First-principles data

CaMn2Bi2 (space group P-3m1) | r²SCAN | calculated largest energy gap near the Fermi level: 0.510 eV | calculated E_LUMO − E_HOMO: 0.510 eV
CdSiAsP (space group I212121) | r2SCAN+D3(BJ)+SOC | calculated largest energy gap near the Fermi level: 1.477 eV | calculated E_LUMO − E_HOMO: 1.477 eV
tetragonal SrTiO3, Br at the O position (6-fold site), 1 in 24 | MS0 | calculated largest energy gap near the Fermi level: 2.364 eV | calculated E_LUMO − E_HOMO: 0.000 eV [observed: undoped SrTiO3 (perovskite, I4/mcm): band gap 3.22 eV (single crystal, 8 K, photoluminescence)]
Ba2HfSe4 (space group P2_1/m), neutral Se vacancy (site 1 of 3), 28-atom cell | ωB97X (remark: doubtful) | calculated largest energy gap near the Fermi level: 5.394 eV
Na2AgSbBr6 (space group R3), I at the Br position (site 1 of 2), 1 in 24 | DD-RSH-CAM | calculated largest energy gap near the Fermi level: 3.568 eV | calculated E_LUMO − E_HOMO: 3.568 eV
Ga2NP (space group P-4m2) | PBEsol | calculated largest energy gap near the Fermi level: 0.517 eV | calculated E_LUMO − E_HOMO: 0.517 eV
InSbSe3, free-standing 2D crystal | HSE06 | calculated largest energy gap near the Fermi level: 1.183 eV | calculated E_LUMO − E_HOMO: 1.183 eV
Ba2HfOS3 (space group Immm), As at the S position (next to 1 Hf), 1 in 15 | HSE06 | calculated largest energy gap near the Fermi level: 1.432 eV | calculated E_LUMO − E_HOMO: 1.432 eV | net spin magnetization integrated over the cell: 1 Bohr magnetons | highest spin moment of any atom: 0.520 Bohr magnetons
double perovskite Sr2AlNbO6, Mo at the Nb position, 1 in 4 | PBEsol | calculated largest energy gap near the Fermi level: 2.220 eV | calculated E_LUMO − E_HOMO: 0.000 eV
InSc3O6 (space group Cm), Zn at the Sc position (site 1 of 3), 16.7% Zn | WC | calculated largest energy gap near the Fermi level: 3.226 eV | calculated E_LUMO − E_HOMO: 0.000 eV
Sr2CuP2O8 (space group C2/m) | HSE06 (remark: not the ground state; doubtful) | calculated largest energy gap near the Fermi level: 3.672 eV
rutile (TiO2), Br at the O position, 12.5% Br | HSE06 (remark: doubtful) | calculated largest energy gap near the Fermi level: 1.009 eV [observed: undoped TiO2 (rutile, P42/mnm): band gap 3.0 eV]
In5GaP6 (space group C2), neutral antisite In on the P sublattice (site 1 of 3), 36-atom cell | DD-RSH-CAM (remark: doubtful) | calculated largest energy gap near the Fermi level: 0.410 eV | calculated E_LUMO − E_HOMO: 0.410 eV
ZrGeO4 (space group I41/a), V substituting for Ge, 1 in 8 | DSH (remark: doubtful) | calculated largest energy gap near the Fermi level: 5.146 eV
La3LuO6 (space group R-3) | DD-RSH-CAM | calculated largest energy gap near the Fermi level: 6.724 eV | calculated E_LUMO − E_HOMO: 6.724 eV
InGa3BP5 (space group R3m), Sn substituting for In, 1 in 7 | PBEsol+D3(BJ) (remark: doubtful) | calculated largest energy gap near the Fermi level: 0.540 eV